DFT results

PBE run on Mo5RuAl2 intermetallic (P-4m2, no. 115), -0.8% equibiaxial strain in (110) finished: calculated band gap = 0.00 eV
PBEsol run on CrHI (P63/mmc, no. 194) finished: density of states within about 0.2 eV of the Fermi level = 0.248 states/eV per atom, spin polarisation near the Fermi level = 100 %, largest spin moment on one atom = 3.771 μB
PBEsol run on Cu6Ir3Pt intermetallic (P-6m2, no. 187), pressurized to 8 GPa finished: volume = 12.5 Å³/atom
PBEsol run on ordered Ge0.5Si2.5N4 (I-4, no. 82) finished: lattice constant a = 6.501 Å, lattice constant c = 6.548 Å, density = 3.901 g/cm³, mean distance to the nearest neighbour = 1.750 Å
PET-OMAD-S (machine-learned potential) run on YSc2AlN4 (yttrium scandium aluminum nitride) (Cm, no. 8) finished: shear modulus (Hill average) = 126.6 GPa, Young's modulus (Hill average) = 306.7 GPa, Poisson's ratio (Hill average) = 0.211, longitudinal speed of sound in a polycrystal = 8.493 km/s, transverse speed of sound in a polycrystal = 5.140 km/s, elastic Debye temperature = 752.9 K
r2SCAN+rVV10 run on ordered Sn0.8Ge0.2Se2 (P-3m1, no. 164) (remark: doubtful: the gap is so narrow that the bands may be inverted) finished: hole mass (harmonic mean over directions) = 0.902 m_e
PBE run on zincblende ScN (F-43m, no. 216) finished: bulk modulus = 141 GPa; vs measured: ScN (Fm-3m): bulk modulus = 221 GPa (powder, synchrotron XRD in a diamond anvil cell to 53.9 GPa)
LDA run on Ge2Sc2Te5 (P-3m1, no. 164), +0.75% strain applied along the [0001] axis finished: uniaxial stress, positive in tension = 0.413 GPa
PBE run on Sc5PtSb3 (scandium platinum antimonide) (P63/mcm, no. 193), +1.5% equibiaxial strain in (0001) finished: lattice constant a = 8.852 Å, lattice constant c = 5.903 Å, density = 6.510 g/cm³, mean distance to the nearest neighbour = 2.894 Å, shortest distance from Sc to its first shell of neighbours = 2.751 Å, longest distance from Sc to its first shell of neighbours = 3.159 Å
Stillinger-Weber (force field) run on ordered ZnS0.625Se0.375 (P3m1, no. 156), +1% equibiaxial strain in (0001) finished: energy relative to the unstrained cell = 1.712 meV/atom, mean in-plane stress, positive in tension = 1.308 GPa
PET-MAD-S 1.6 (machine-learned potential) run on TiTaAl2 intermetallic (Amm2, no. 38), +1% equibiaxial strain in (010) finished: volume = 16.5 Å³/atom
PBEsol run on ZnHgSTe (P3m1, no. 156), pressurized to 6 GPa (remark: without LO-TO splitting) finished: top optical phonon = 295 cm-1
PET-OMat-S (machine-learned potential) run on HfWTa2Si4 (Pm) finished: volume = 15.5 Å³/atom
rigid-ion Morse (force field) run on Mg4GeSnO8 (P3m1, no. 156) finished: elastic constant C11 = 114.3 GPa, elastic constant C12 = 94.86 GPa, elastic constant C13 = 59.98 GPa, elastic constant C33 = 271.2 GPa, elastic constant C44 = 20.20 GPa
PET-MAD-S 1.6 (machine-learned potential) run on gray antimony (Sb) finished: volume = 31.7 Å³/atom; vs measured: volume = 30.14 Å³/atom (diffraction)
LDA run on hexagonal TaSi2, -2.25% equibiaxial strain in (11-20) finished: density of states within about 0.2 eV of the Fermi level = 0.317 states/eV per atom
MACE-MPA-0 (machine-learned potential) run on In2GaPSb2 (Imm2) finished: lowest optical phonon at the zone centre (negative if imaginary) = 44.44 cm⁻¹
rev-vdW-DF2 run on H (I4/mmm, no. 139), -2.4% strain applied along the [001] axis finished: calculated band gap = 8.73 eV; vs measured: unstrained H2 (P63/mmc): band gap = 14.5 eV (vacuum-ultraviolet absorption)
PBE run on AuAg2Bi2 intermetallic (Cmce, no. 64), +2.4% equibiaxial strain in (100) finished: calculated band gap = 0.00 eV
PBE run on Al2YLuO6 (aluminum yttrium lutetium oxide) (Pm, no. 6) finished: mean electron mass = 0.39 m_e
PBEsol run on SnWO5 (tin tungsten oxide) (I4mm, no. 107) finished: volume = 18.7 Å³/atom
MACE-MPA-0 (machine-learned potential) run on ZrV2N3 (C2/m) finished: shear modulus (Hill average) = 85.99 GPa, Young's modulus (Hill average) = 226.5 GPa, Poisson's ratio (Hill average) = 0.317, longitudinal speed of sound in a polycrystal = 7.064 km/s, transverse speed of sound in a polycrystal = 3.657 km/s, elastic Debye temperature = 563.5 K
PBEsol run on Sc2AlGaO6 (R3) finished: mean electron mass = 2.33 m_e
r2SCAN+D3(BJ) run on Ga2SbBr (Cm) finished: hole mass (harmonic mean over directions) = 0.519 m_e